With PBEsol, we obtain for Hf4Nb3 (space group I4/mmm) a volume of 19.6 Å³/atom.

With HISS, we obtain for CaNNbO2 (space group I4cm, no. 108) a volume of 12.3 Å³/atom.

Calculations on Mg2LuZn4 (space group I4/mmm) with r2SCAN yield a volume of 17.7 Å³/atom.

With PET-OMAD-S (machine-learned potential), we obtain for In4N3Sb (space group Pm-3m, no. 221) a volume of 17.1 Å³/atom.

With PET-OMAD-S (machine-learned potential), we obtain for rock salt yttrium monosulfide a volume of 20.3 Å³/atom. Experiment gives YS (Fm-3m) a volume of 20.65 Å³/atom (diffraction).

Calculations on InGa2BP3Sb (space group Amm2) with r2SCAN+SOC yield a volume of 21.1 Å³/atom.

With r2SCAN, we obtain for LiSr2AgO4 (lithium strontium silver oxide) (space group P4/mmm, no. 123) (+1.5% uniaxial strain along [001]) a volume of 14.0 Å³/atom.

With r2SCAN+rVV10, we obtain for ClN2Sr2 (space group C2/c, no. 15) a volume of 19.5 Å³/atom.

Calculations on Be2MgS2Se (space group Cc, no. 9) (-2.4% uniaxial strain along [001]) with r2SCAN yield a volume of 17.7 Å³/atom.

Calculations on TiPd2 (space group I4/mmm) (-1% uniaxial strain along [001]) with SOGGA11 yield a volume of 15.7 Å³/atom.

Calculations on As2Ga3InP2 (space group Amm2, no. 38) with PBEsol yield a volume of 22.7 Å³/atom.

Calculations on TaRhNi2 (space group P4/mmm) with r2SCAN yield a volume of 12.9 Å³/atom.